{"compound": "GeGa4Te7", "space_group": "#164", "method": "r2SCAN+rVV10", "E_form [eV/atom]": -0.2}
{"compound": "MoIr3", "space_group": "#194", "method": "PET-OMat-S (machine-learned potential)", "E_form [eV/atom]": -0.4}
{"compound": "NbPBr", "space_group": "P-6m2", "system": "on the lattice of NbPCl", "method": "r²SCAN", "D(E) averaged from about 0.2 eV below to about 0.2 eV above EF [states/eV per atom]": 0.398}
{"compound": "ordered GeS0.5Se0.5", "system": "2D sheet, isotropic in-plane strain of -1%", "method": "optB88-vdW", "VBM depth below vacuum [eV]": 4.8}
{"compound": "CuPt-type In0.5Ga0.5P", "system": "in the unit cell of InAlP2", "method": "PBEsol", "orientationally averaged effective hole mass (harmonic average) [m0]": 0.156}
{"compound": "calcium nitride chloride", "space_group": "#166", "system": "uniaxially strained by -3% along [0001], zero transverse strain", "method": "r²SCAN", "theoretical direct gap Eg,dir [eV]": 2.574}
{"compound": "14H-silicon carbide", "space_group": "#156", "system": "-0.8% axial strain in the [11-20] direction", "measured": "unstrained SiC (P3m1): volume = 10.35 Å³/atom (diffraction)", "method": "Tersoff (force field)", "mean atomic volume [Å³ per atom]": 10}
{"compound": "Ba3PbTa2O9", "space_group": "#194", "method": "MACE-MPA-0 (machine-learned potential)", "lowest optical-branch frequency at the BZ center (negative for an imaginary mode) [cm⁻¹]": -135.2}